| formula | symmetry | system | experiment | functional | remark | result |
|---|---|---|---|---|---|---|
| TiTaW2 | P4mm, #99 | - | - | MACE-MPA-0 (machine-learned potential) | without LO-TO splitting | maximum zone-center phonon frequency (no LO-TO splitting) 245 cm-1 |
| AlBAs2 | R3m, #160 | -2.25% (0001) biaxial strain | - | DFT-PBEsol | - | unit-cell edge length a 3.595 angstrom; unit cell dimension c 18.78 angstrom; ρ 4.447 g cm⁻³; mean nearest-neighbor separation 2.163 angstrom; shortest bond length from B to its first coordination sphere 2.070 angstrom; d_max from B to its first coordination shell 2.176 angstrom |
| rhombohedral bismuth | - | P = 4 GPa | Bi (R-3m) at ambient pressure: Young's modulus 32 GPa (in tension), C11 63.7 GPa (single crystal, 295 K), C12 24.52 GPa (290 K, ultrasonic pulse echo overlap), C13 24.9 GPa (290 K, ultrasonic pulse echo overlap); Bi (rhombohedral, R-3m) at ambient pressure: shear modulus 12.5 GPa; Bi (α-As type, R-3m) at ambient pressure: C33 37.9 GPa | DFT-PBEsol | - | G_VRH 22.21 GPa; Hill Young's modulus EH 59.45 GPa; stiffness matrix element C11 101.7 GPa; stiffness matrix element C12 44.25 GPa; stiffness matrix element C13 49.03 GPa; stiffness matrix element C33 70.48 GPa |
| TiNbMoAl | F-43m | on the lattice of TiNbMoRu | - | DFT-r2SCAN | doubtful | DOS within ~0.2 eV of EF 0.270 states/eV per atom |